crystal & space group & system & expt. & theory & remark & result \\
\hline
LaK$_2$RbI$_6$ & R3 & - & - & PBEsol & - & B$_0$ 9 GPa \\
AuMoZrHf & F-43m & - & - & BEEF-vdW & - & formation energy -0.23 eV/atom \\
Te (tellurium) & R-3 & at 1 GPa & Te (P3121) at ambient pressure: volume = 33.99 Å³/atom (diffraction) & PBEsol & - & cell volume per atom 31.6 A^3/atom \\
purple plague (AuAl$_2$) & Fm-3m & +2.4% biaxial strain in the (001) plane & - & r2SCAN & without LO-TO splitting & maximum zone-center phonon frequency (no LO-TO splitting) 285 cm^-1 \\
Al$_2$Cu$_3$La & P6/mmm & - & - & r2SCAN+SOC & - & formation energy -0.33 eV/atom \\
Ga$_2$Y$_2$Se & R-3m & - & - & PET-OMat-S (machine-learned potential) & - & cell volume per atom 22.5 A^3/atom \\
Ta2AuAl & I4/mmm & - & - & EAM (force field) & doubtful: it relaxed to a cell whose proportions differ from the given one's by over 8%; without LO-TO splitting & maximum zone-center phonon frequency (no LO-TO splitting) 256 cm^-1 \\
Ir$_6$CoFe$_2$ & P-31m & +1.5% biaxial strain in the (0001) plane & - & PET-OMat-S (machine-learned potential) & - & E$_{strain}$ 10.88 meV/atom; mean biaxial stress (tension positive) 8.299 GPa \\
Hf$_2$C & P-31m & - & - & HSE06 & - & calculated bandgap energy 0.00 eV \\
Bi$_2$Ga$_3$CuSe$_2$ & P-4m2 & - & - & PET-OMat-S (machine-learned potential) & - & shear modulus (VRH average) 20.67 GPa; E$_{Hill}$ 53.46 GPa; C$_{11}$ 76.97 GPa; C$_{12}$ 22.56 GPa; C$_{13}$ 34.17 GPa; C$_{33}$ 53.79 GPa \\
In$_2$Ni$_6$C & Fm-3m & - & - & revTPSS & - & cell volume per atom 11.6 A^3/atom \\
AlTa$_2$C & R3m & - & - & RPA@r2SCAN & - & formation energy -0.59 eV/atom \\
MnSeF & P3m1 & +2.25% shear strain between [11-20] and [1-100] & - & LDA & - & density of states within about 0.2 eV of the Fermi energy 0.440 states/eV per atom; mean Fermi speed 2.640 10⁵ m/s; spin polarization near the Fermi level 64.09 %; highest spin magnetic moment among all atomic sites 3.821 Bohr magnetons; E$_{strain}$ 0.645 meV/atom; shear component of the stress tensor 0.561 GPa \\
CrWTiC$_3$ & P3m1 & - & - & optB88-vdW & - & calculated bandgap energy 0.00 eV \\
BaCa2LaIr & P4/mmm & on the lattice of BaCa2LaNi & - & MS-B86bl & - & density of states within about 0.2 eV of the Fermi energy 0.812 states/eV per atom \\
TiWTa$_2$ & F-43m & - & - & PBEsol & - & C$_{44}$ 68.04 GPa; Poisson's ratio (Voigt–Reuss–Hill average) 0.363; longitudinal sound velocity v$_l$ (polycrystalline) 4.428 km s⁻¹; transverse acoustic velocity v$_T$ in polycrystalline form 2.052 km s⁻¹; θ$_D$^el 269.5 K \\
In4AlN5 & R3m & -4.5% uniaxial strain along [1-100] & - & GFN1-xTB (tight binding) & - & lowest zone-centre optic mode frequency (negative when imaginary) 43.33 cm^-1 \\
SrMgSn2Al & I-4m2 & - & - & PBEsol & - & lowest zone-centre optic mode frequency (negative when imaginary) 54.46 cm^-1; ab-plane electron-phonon resistivity at 300 K 53.86 μΩ cm; phonon-limited electrical resistivity ρ$_c$ at 300 K 18.90 μΩ cm; EPC constant λ 0.517; electron mean free path (EMFP) at 300 K 6.847 nm \\
HfGa2Al & I4/mmm & - & - & LDA & - & formation energy -0.41 eV/atom \\
PdSb$_2$ (palladium diantimonide) & Pnnm & - & PdSb2 (Pa-3): band gap = 0 eV (a metal, no gap) & HSE06 & - & calculated bandgap energy 0.00 eV \\
AgLa$_3$O$_6$ & P2/m & - & - & r2SCAN & - & lattice constant a 3.979 Å; lattice parameter b 5.753 Å; c-axis length 6.978 Å; ρ$_{calc}$ 6.653 g/cm^3; average distance from each atom to its closest neighbor 2.182 Å; conventional unit cell angle β 104.2 degrees \\
NiCoZr$_2$ & P2$_1$/m & -1% biaxial strain in the (001) plane & - & MACE-MPA-0 (machine-learned potential) & - & cell volume per atom 16.5 A^3/atom \\
RhIr$_2$Ta$_3$Zr$_6$ & Cmmm & +1.5% biaxial strain in the (100) plane & - & r2SCAN & without LO-TO splitting & maximum zone-center phonon frequency (no LO-TO splitting) 209 cm^-1 \\
Au$_4$Hf & I4/m & - & - & r2SCAN & - & density of states within about 0.2 eV of the Fermi energy 0.252 states/eV per atom \\